First-principles data

AlNi2PtIr4 [R-3m, No. 166] (on the lattice of Co4PtNi2Al) was studied in PBEsol, where its avg. NN distance rNN equals 2.389 Å and its average distance from the Ir site to its 14 nearest neighbors equals 2.619 Å. Sn2CdMgO6 [R3, No. 146] (at 4 GPa) was studied in PBE (remark: doubtful), where its mh* (harmonic average over directions) equals 2.253 m_e. Within SevenNet-l3i5+D3(BJ) (machine-learned potential), indium(III) sulfide [R-3m, No. 166] is found to have a Hill-averaged shear modulus GH of 17.84 GPa, a Young's modulus E in the Hill approximation of 46.64 GPa, a C11 of 104.6 GPa, a C12 of 48.54 GPa, a C13 of 17.98 GPa and a C33 of 40.19 GPa. PtCo2Si6 [Immm, No. 71] was studied in LDA, where its near-Fermi-level density of states (DOS, window half-width ≈ 0.2 eV) equals 0.296 states/eV per atom. Within SCAN, GaAg4Mn2Si [R-3m, No. 166] (remark: doubtful: it includes the strain energy of another functional's geometry) is found to have a formation enthalpy of 0.11 eV/atom. Experiment gives HfSiO4 (I41/amd) a volume of 10.73 Å³/atom (diffraction). Within PBE+U, hafnium orthosilicate [F-43m, No. 216] is found to have a V/N of 23.6 Å³/atom. Within r2SCAN, Na7AgB4O10 [P1] is found to have a CBM effective mass of 0.55 m_e. ReGdO4Cl [P-1, No. 2] was studied in PBE+U, where its V/N equals 18.4 Å³/atom. In the lab, BeH2 (Ibam) shows a volume of 8.09 Å³/atom (diffraction). beryllium hydride [P3121, No. 152] was studied in PBE, where its V/N equals 7.8 Å³/atom. Within r2SCAN, MnCr2Sb3 [P-3m1, No. 164] (+0.5% biaxial strain in the (0001) plane) is found to have a net magnetic moment μ of 1.57 Bohr magnetons per atom. CuFeY [Imma, No. 74] (+2% biaxial strain in the (001) plane, other dimensions held) was studied in PBE, where its near-Fermi-level density of states (DOS, window half-width ≈ 0.2 eV) equals 1.309 states/eV per atom, its spin polarization P close to the Fermi level equals -52.29 %, its maximum atom-resolved spin moment equals 1.970 Bohr magnetons and its average in-plane stress (tensile positive) equals 3.289 GPa. Zn3CTe [Pmmm, No. 47] (at 8 GPa) was studied in LDA, where its V/N equals 15.2 Å³/atom. MnBi2GeTe5 [P3m1, No. 156] was studied in r2SCAN (remark: doubtful: it includes the strain energy of another functional's geometry), where its formation enthalpy equals -0.25 eV/atom. CuPt-type AlInP2 (+0.75% uniaxial strain along [11-20]) was studied in PET-OMat-S+D3(BJ) (machine-learned potential), where its V/N equals 22.8 Å³/atom. Within PET-OMAD-S (machine-learned potential), SiGe [R-3m] is found to have a lowest q = 0 optical phonon frequency ν_opt (minus sign if imaginary) of 69.52 cm-1. NbHf3O8 [I-42m, No. 121] was studied in PBE (remark: doubtful: the average over energy may be far from the value at the Fermi level itself, and can even change the other way), where its near-Fermi-level density of states (DOS, window half-width ≈ 0.4 eV) equals 0.340 states/eV per atom. Al2LiNaO4 [C2/m, No. 12] (+2.4% shear strain between [001] and [010]) was studied in SevenNet-l3i5+D3(BJ) (machine-learned potential) (remark: without LO-TO splitting), where its maximum zone-center phonon frequency (no LO-TO splitting) equals 688 cm-1. Ag2ScBaSb4 [P4mm, No. 99] was studied in PBEsol, where its formation enthalpy equals -0.47 eV/atom. MgSrO2 [P4/mmm, No. 123] was studied in PBEsol, where its mh* (harmonic average over directions) equals 1.050 m_e, its Hill-averaged shear modulus GH equals 73.51 GPa, its Young's modulus E in the Hill approximation equals 180.9 GPa, its C11 equals 202.7 GPa and its C12 equals 72.38 GPa. K5NCl2 [P4/mmm] was studied in PBE, where its V/N equals 32.5 Å³/atom. A two-dimensional (2D) nanosheet of Sn2SSe (+2.4% uniaxial strain along a shortest lattice vector, other dimensions held) was studied in SCAN, where its calculated band gap Eg equals 1.22 eV. PbSnNb2O6 [P4/mmm] (+2.4% biaxial strain in the (100) plane) was studied in PBE, where its near-Fermi-level density of states (DOS, window half-width ≈ 0.2 eV) equals 0.430 states/eV per atom. Pb3Mg2Se5 [I4/mmm, No. 139] (+0.8% uniaxial strain along [100]) was studied in HSE03, where its calculated Eg (direct) equals 1.028 eV. Within PBE, NbScH2 [Pmmm, No. 47] (+1.6% uniaxial strain along [100]) (remark: without LO-TO splitting) is found to have a maximum zone-center phonon frequency (no LO-TO splitting) of 1389 cm-1. Within SCAN, Ti2SiGe3 [C2] (+0.5% uniaxial strain along [001]) is found to have a near-Fermi-level density of states (DOS, window half-width ≈ 0.2 eV) of 0.346 states/eV per atom. Within PBE, ZrHfSe4 [P4/nbm, No. 125] is found to have a calculated Eg (direct) of 0.377 eV. Pt4MgCd [P-6, No. 174] was studied in PW91, where its near-Fermi-level density of states (DOS, window half-width ≈ 0.2 eV) equals 0.465 states/eV per atom. TiHfSn2O6 [Amm2, No. 38] (on the lattice of Pb2HfTiO6) was studied in PBEsol+U, where its CBM effective mass equals 0.36 m_e. Fe2LiNaF7 [Imma, No. 74] was studied in r2SCAN, where its net magnetic moment μ equals 0.05 Bohr magnetons per atom. Within revPBE, Cr2LiNaF8 [Immm, No. 71] is found to have a net magnetic moment μ of 0.50 Bohr magnetons per atom. Within SevenNet-l3i5 (machine-learned potential), LuY2O4Cl [P4/mmm] (at 3 GPa) is found to have a V/N of 16.2 Å³/atom. InSbTe3 [Amm2, No. 38] was studied in PBE, where its V/N equals 37.0 Å³/atom.